First-principles data

Task: estimate the PBEsol+DMFT result for CrN<sub>4</sub>RuV<sub>2</sub> (P3m1).
Answer: calculated band gap 0.00 eV

Q: What does PBEsol give for Ca<sub>2</sub>LaNbO<sub>6</sub> (C2/m) (lattice fixed to that of Sr<sub>2</sub>LaNbO<sub>6</sub>)?
A: The calculated band gap is 2.96 eV.

Task: estimate the HSE06 result for Mo<sub>3</sub>Ti<sub>4</sub> (Cm) (ε<sub>biax</sub> = +2% in the (010) plane).
Answer: calculated band gap 0.00 eV

Q: What does HSE06 give for Ba<sub>3</sub>FeMn<sub>2</sub>O<sub>9</sub> (P3m1)?
A: The calculated band gap is 0.00 eV.

Task: estimate the HSE06 result for CdCuGaPt (F-43m).
Answer: calculated band gap 0.00 eV

Task: estimate the HSE06 result for Ga4AlAs3Sb2 (Imm2).
Answer: calculated band gap 0.97 eV

Q: What does AM05 give for AgIn<sub>4</sub>Ni<sub>3</sub> (Im-3m)?
A: The calculated band gap is 0.00 eV.

Task: estimate the rSCAN result for C<sub>2</sub>Hf<sub>3</sub>Te<sub>2</sub>Zr (P3m1).
Answer: calculated band gap 0.00 eV

Task: estimate the BEEF-vdW result for AgBa<sub>2</sub>CuLa<sub>2</sub>O<sub>8</sub> (Amm2).
Answer: calculated band gap 0.00 eV

Q: What does sX-LDA give for Al<sub>2</sub>As<sub>4</sub>Ba<sub>2</sub>Sr (C2/m)?
A: The calculated band gap is 0.35 eV.

Q: What does PBEsol+DMFT give for Sr<sub>3</sub>Ru<sub>2</sub>O<sub>7</sub> (SRO327) (I4/mmm) (ε<sub>biax</sub> = -1% in the (110) plane)?
A: The calculated band gap is 0.00 eV.

Task: estimate the HSE06 result for BaCa<sub>2</sub>FGaO<sub>4</sub> (I4/mcm).
Answer: calculated band gap 5.90 eV

Q: What does rev-vdW-DF2 give for Ge<sub>3</sub>Pt<sub>2</sub>Se<sub>5</sub> (R-3m)?
A: The calculated band gap is 0.00 eV.

Q: What does HSE06 give for zinc-blende molybdenum mononitride?
A: The calculated band gap is 0.00 eV.
Experimentally, MoN (P63mc) has a band gap of 0 eV (a metal, no gap).

Q: What does GAM give for As<sub>4</sub>Ga<sub>4</sub>InP (R3m)?
A: The calculated band gap is 0.00 eV.

Q: What does HSE03 give for bcc Sn (Im-3m) (at 3 GPa)?
A: The calculated band gap is 0.00 eV.
Experimentally, Sn (α) at ambient pressure has a band gap of 0.0 eV (300 K, direct).